First-principles data

formula & symmetry & system & functional & remark & calculated E_g [eV] & measured \\
\hline
VSi & Pnma & - & LDA & - & 0.0 & - \\
Sn3Pt2S8Se2 & P3m1 & -1.5% uniaxial strain along [11-20] & DD-r2SCANH & - & 1.2 & - \\
Rh5Ru & P4/mmm & - & r2SCAN & - & 0.0 & - \\
Ti10PbSi & C2/m & - & BLYP & - & 0.0 & - \\
GaAl2N3 & Immm & -0.8% uniaxial strain along [010] & HSE06 & - & 4.2 & GaAl2N3 (alloy, P63mc): band gap 4.87 eV (film, optical transmittance and reflectance) \\
Ti3Ag & Pm-3n & biaxial ε_∥ = -2%, (001) plane & HISS & - & 0.0 & - \\
Ta2ZnAl & Amm2 & +1% biaxial strain in the (001) plane & HSE06 & - & 0.0 & - \\
Ca3SeSiC2 & Cmmm & - & optB86b-vdW & - & 0.8 & - \\
SrCa2Te3 & Immm & - & evGW0@r2SCAN & - & 3.1 & - \\
La2FeAlO6 & I4/m & -1.5% biaxial strain in the (001) plane & r2SCAN+rVV10 & not the ground state & 1.5 & - \\
Tl3Ga3S3Te2Se & P31m & - & HSE06+D3(BJ) & - & 0.2 & - \\
NaHO & Cmc21 & - & evGW0@r2SCAN & - & 7.2 & - \\
La3AsO6 & R-3 & - & PBEsol+D3 & - & 2.7 & - \\
Al3As3Si3SeS2 & P31m & - & HSE06+D3 & - & 1.9 & - \\
InSc2AlSb4 & R3m & - & HSE06 & - & 1.1 & - \\
Ir6Ge2Si & P-6 & - & HSE06 & - & 0.0 & - \\